crystal	symmetry	system	functional	result	experiment
orthorhombic Sb<sub>2</sub>O<sub>3</sub>	Pccn, no. 56	+1.5% biaxial strain parallel to (001)	HSE06@PBE	calculated smallest direct gap 3.034 eV	unstrained Sb2O3 (orthorhombic, Pccn): optical gap 3.3 eV
V<sub>2</sub>Ta<sub>2</sub>CN<sub>3</sub>	P-6m2, no. 187	-	GGA-PBE	atomic volume 10.1 Å³/atom	-
Ga<sub>5</sub>CoSc	P4/mmm, no. 123	-	GGA-PBE	density ρ 6.587 g/cm^3; mean nearest-neighbour distance 2.575 Å; lattice parameter a 4.146 Å; c-axis lattice parameter 6.637 Å; average Sc-site bond length (12 nearest neighbors) 2.904 Å	-
HfSSe	P-3m1, no. 164	pressurized to 4 GPa	PBE+D3(BJ)	lattice parameter a 3.585 Å; c-axis lattice parameter 11.31 Å; density ρ 7.635 g/cm^3; mean nearest-neighbour distance 2.581 Å; shortest S nearest-neighbour distance 2.529 Å; maximum distance from S to its first-shell neighbors 2.529 Å	HfSSe (CdI2 type, P-3m1) at ambient pressure: a = 3.682 Å
Ag<sub>2</sub>TeO<sub>3</sub>	Pma2, no. 28	-	r2SCAN+D3(BJ)	direction-averaged hole mass m<sub>h</sub> (harmonic mean) 1.540 m₀	-
MgSb<sub>2</sub>TiS<sub>6</sub>	R3, no. 146	-	GGA-PBEsol	calculated smallest direct gap 0.812 eV	-
zinc-blende MnN	F-43m, no. 216	+1% biaxial strain parallel to (110)	PET-OMat-S (machine-learned potential)	total energy per atom referenced to zero strain 1.440 meV per atom; average in-plane stress (tensile positive) 2.218 GPa	-
Pb2HfNbO6	P4/mmm	+1% uniaxial strain along [001]	GGA-PBE	Fermi-level density of states 0.393 states/eV per atom	-
ordered Si<sub>0.5</sub>Sn<sub>0.5</sub>	P6<sub>3</sub>mc, no. 186	pressurized to 8 GPa	WC	calculated E<sub>gap</sub> 0.33 eV	-
Hf2TiSnO8	Immm	-	GGA-PBEsol	atomic volume 11.8 Å³/atom	-
GeSi3O8	P2/m	-	GGA-PBEsol	average electron effective mass 0.46 m₀	-
AuAgPd<sub>2</sub>	Fm-3m, no. 225	-	PET-OMat-S (machine-learned potential)	atomic volume 16.6 Å³/atom	-
ordered GaP<sub>0.6</sub>As<sub>0.4</sub>	R3m, no. 160	-2.25% biaxial strain parallel to (0001)	LDA	calculated E<sub>gap</sub> 0.70 eV	unstrained GaP0.6As0.4 (alloy, F-43m): band gap 2.1 eV (300 K)
delta-TaN	Fm-3m	-	vdW-DF-cx	density of states within about 0.2 eV of the Fermi energy 0.407 states/eV per atom	-
SnHf<sub>2</sub>GeO<sub>8</sub>	Cmmm, no. 65	-	HSE06@PBE	calculated E<sub>gap</sub> 3.80 eV	-
MgCuO2	P3m1, No. 156	-	MACE-MPA-0 (machine-learned potential)	minimum optical phonon frequency ω<sub>min</sub> at the Γ point (imaginary modes negative) 55.08 cm⁻¹	-